DFT results

* rhombohedral BaZr₄(AsO₄)₆ in R3̄, No. 148: hybrid DFT (HSE06) high-frequency dielectric constant 2.93, RI 1.71, birefringence δ 0.022, reflectance in the transparent region below the gap 0.069, electronic polarizability 53.1 Å³ per formula unit
* beta-tin monosulfide: r²SCAN and r²SCAN+rVV10 (remark: has imaginary modes) high-frequency dielectric constant 16.6, RI 4.07, birefringence δ 1.029, reflectance in the transparent region below the gap 0.367, electronic polarizability 9.55 Å³ per formula unit, highest polar LO phonon frequency 295 1/cm; vs experiment: SnS (Pnma): electronic permittivity = 19 (single crystal, along b, 300 K, oscillator fit to polarised far-infrared reflectivity); SnS (orthorhombic): refractive index = 3.6 (single crystal, infrared, extrapolated to zero wavelength, excluding lattice and free-carrier parts, infrared reflection)
* monoclinic Sn₂Se₃S in Pm, No. 6: hybrid DFT (HSE06) high-frequency dielectric constant 8.09, RI 2.84, birefringence δ 0.493, reflectance in the transparent region below the gap 0.230, electronic polarizability 25.7 Å³ per formula unit
* K2AlF5·H2O in Cmcm: hybrid DFT (HSE06) high-frequency dielectric constant 1.92, RI 1.39, birefringence δ 0.013, reflectance in the transparent region below the gap 0.026, electronic polarizability 7.61 Å³ per formula unit
* Ba5As4 in Cmce: hybrid DFT (HSE06) high-frequency dielectric constant 8.31, RI 2.88, birefringence δ 0.041, reflectance in the transparent region below the gap 0.235, electronic polarizability 52.5 Å³ per formula unit
* tetragonal SrCaSb in I4/mmm, No. 139: r²SCAN and r²SCAN+rVV10 high-frequency dielectric constant 11.9, phonon contribution to the static permittivity 7.32, RI 3.45, birefringence δ 0.152, reflectance in the transparent region below the gap 0.303, electronic polarizability 19.1 Å³ per formula unit
* Ni3Fe4(PO4)6 in P-1: r²SCAN+U and HSE06 high-frequency dielectric constant 3.51, phonon contribution to the static permittivity 6.17, RI 1.87, birefringence δ 0.064, reflectance in the transparent region below the gap 0.092, electronic polarizability 43.9 Å³ per formula unit
* hexagonal W₂MoS₆ in P6̄m2, No. 187: r²SCAN and r²SCAN+rVV10 high-frequency dielectric constant 10.5, phonon contribution to the static permittivity 0.04, RI 3.24, birefringence δ 1.436, reflectance in the transparent region below the gap 0.279, electronic polarizability 30.5 Å³ per formula unit
* orthorhombic Tl₂P₂S₆ in Immm, No. 71: hybrid DFT (HSE06) high-frequency dielectric constant 5.10, RI 2.26, birefringence δ 0.236, reflectance in the transparent region below the gap 0.149, electronic polarizability 35.3 Å³ per formula unit
* monoclinic BaSeF in C2/m, No. 12: hybrid DFT (HSE06) high-frequency dielectric constant 3.84, RI 1.96, birefringence δ 0.148, reflectance in the transparent region below the gap 0.105, electronic polarizability 8.39 Å³ per formula unit
* rhombohedral TlSn₂(PO₄)₃ in R3̄c, No. 167: DFT (r2SCAN) (remark: has imaginary modes) high-frequency dielectric constant 2.93, RI 1.71, birefringence δ 0.042, reflectance in the transparent region below the gap 0.069, electronic polarizability 23.5 Å³ per formula unit, highest polar LO phonon frequency 1218 1/cm
* tetragonal SrAu₂S₄ in I4₁/a, No. 88: DFT (r2SCAN) high-frequency dielectric constant 8.69, phonon contribution to the static permittivity 2.32, RI 2.95, birefringence δ 0.653, reflectance in the transparent region below the gap 0.243, electronic polarizability 27.3 Å³ per formula unit
* monoclinic MnFeV₄O₁₂ in C2, No. 5: r²SCAN+U and HSE06 high-frequency dielectric constant 4.20, phonon contribution to the static permittivity 4.65, RI 2.05, birefringence δ 0.036, reflectance in the transparent region below the gap 0.118, electronic polarizability 30.7 Å³ per formula unit
* rhombohedral AgIn(SeO₄)₂ in R3̄, No. 148: DFT (r2SCAN) (remark: has imaginary modes) high-frequency dielectric constant 3.40, RI 1.84, birefringence δ 0.015, reflectance in the transparent region below the gap 0.088, electronic polarizability 16.9 Å³ per formula unit, highest polar LO phonon frequency 960 1/cm
* orthorhombic TiP₂S₆ in Fdd2, No. 43: hybrid DFT (HSE06) high-frequency dielectric constant 5.34, RI 2.31, birefringence δ 0.495, reflectance in the transparent region below the gap 0.157, electronic polarizability 31.6 Å³ per formula unit
* rhombohedral MnTi₂GeO₆ in R3, No. 146: r²SCAN+U and HSE06 high-frequency dielectric constant 5.88, phonon contribution to the static permittivity 27.0, RI 2.42, birefringence δ 0.186, reflectance in the transparent region below the gap 0.173, electronic polarizability 17.3 Å³ per formula unit
* monoclinic Ca₆SeS₅ in C2/m, No. 12: DFT (r2SCAN) high-frequency dielectric constant 4.68, phonon contribution to the static permittivity 6.28, RI 2.16, birefringence δ 0.001, reflectance in the transparent region below the gap 0.135, electronic polarizability 37.2 Å³ per formula unit
* monoclinic BaAg₂SiTe₂Se₂ in C2, No. 5: r²SCAN and r²SCAN+rVV10 high-frequency dielectric constant 7.59, phonon contribution to the static permittivity 9.50, RI 2.76, birefringence δ 0.269, reflectance in the transparent region below the gap 0.219, electronic polarizability 37.3 Å³ per formula unit
* Cu2MnO5 in P-1: hybrid DFT (HSE06) high-frequency dielectric constant 8.84, RI 2.97, birefringence δ 0.914, reflectance in the transparent region below the gap 0.247, electronic polarizability 17.0 Å³ per formula unit
* trigonal GaAlTeS in P3m1, No. 156: hybrid DFT (HSE06) high-frequency dielectric constant 6.66, RI 2.58, birefringence δ 0.440, reflectance in the transparent region below the gap 0.195, electronic polarizability 16.3 Å³ per formula unit
* BaCO3 in R3m: DFT (r2SCAN) high-frequency dielectric constant 2.78, phonon contribution to the static permittivity 5.10, RI 1.67, birefringence δ 0.186, reflectance in the transparent region below the gap 0.063, electronic polarizability 6.65 Å³ per formula unit; vs experiment: BaCO3 (aragonite type, Pnma): refractive index = 1.62 (average over the principal directions); BaCO3 (witherite, Pnma): size of the birefringence = 0.148 (single crystal, at 589 nm)
* MnZrTaO6 in P42nm: hybrid DFT (HSE06) high-frequency dielectric constant 4.83, RI 2.20, birefringence δ 0.238, reflectance in the transparent region below the gap 0.140, electronic polarizability 14.2 Å³ per formula unit
* trigonal MnPdTeO₆ in P3̄1c, No. 163: r²SCAN+U and HSE06 high-frequency dielectric constant 5.51, phonon contribution to the static permittivity 6.27, RI 2.35, birefringence δ 0.420, reflectance in the transparent region below the gap 0.162, electronic polarizability 15.0 Å³ per formula unit
* hexagonal Sr₃(BO₃)P in P6₃/mmc, No. 194: hybrid DFT (HSE06) high-frequency dielectric constant 4.29, RI 2.07, birefringence δ 0.091, reflectance in the transparent region below the gap 0.122, electronic polarizability 19.1 Å³ per formula unit
* K3NaMo2O8 in P-3m1: DFT (r2SCAN) high-frequency dielectric constant 2.65, RI 1.63, birefringence δ 0.031, reflectance in the transparent region below the gap 0.057, electronic polarizability 20.1 Å³ per formula unit, highest polar LO phonon frequency 955 1/cm
* monoclinic SbBO₃ in Cc, No. 9: r²SCAN and r²SCAN+rVV10 high-frequency dielectric constant 3.58, phonon contribution to the static permittivity 4.12, RI 1.89, birefringence δ 0.148, reflectance in the transparent region below the gap 0.095, electronic polarizability 7.56 Å³ per formula unit
* orthorhombic Sr₃ZrF₁₀ in Cmcm, No. 63: DFT (r2SCAN) (remark: has imaginary modes) high-frequency dielectric constant 2.37, RI 1.54, birefringence δ 0.030, reflectance in the transparent region below the gap 0.045, electronic polarizability 14.5 Å³ per formula unit, highest polar LO phonon frequency 597 1/cm
* trigonal Y₆ZnGe₂S₁₄ in P3, No. 143: hybrid DFT (HSE06) high-frequency dielectric constant 6.43, RI 2.54, birefringence δ 0.039, reflectance in the transparent region below the gap 0.189, electronic polarizability 74.9 Å³ per formula unit
* PbSO3 in P21/m: DFT (r2SCAN) high-frequency dielectric constant 4.16, phonon contribution to the static permittivity 30.8, RI 2.04, birefringence δ 0.045, reflectance in the transparent region below the gap 0.117, electronic polarizability 9.03 Å³ per formula unit; vs experiment: refractive index = 2.052 (at 589 nm, immersion liquids)
* rhombohedral Al₃CrS₆ in R3, No. 146: r²SCAN and HSE06 high-frequency dielectric constant 6.55, phonon contribution to the static permittivity 6.75, RI 2.56, birefringence δ 0.149, reflectance in the transparent region below the gap 0.192, electronic polarizability 27.4 Å³ per formula unit
* 2H-barium nickelate: hybrid DFT (HSE06) high-frequency dielectric constant 5.26, RI 2.29, birefringence δ 0.725, reflectance in the transparent region below the gap 0.154, electronic polarizability 9.25 Å³ per formula unit
* Sr2GeO4 in Pna21: DFT (r2SCAN) high-frequency dielectric constant 3.23, phonon contribution to the static permittivity 9.34, RI 1.80, birefringence δ 0.018, reflectance in the transparent region below the gap 0.081, electronic polarizability 10.6 Å³ per formula unit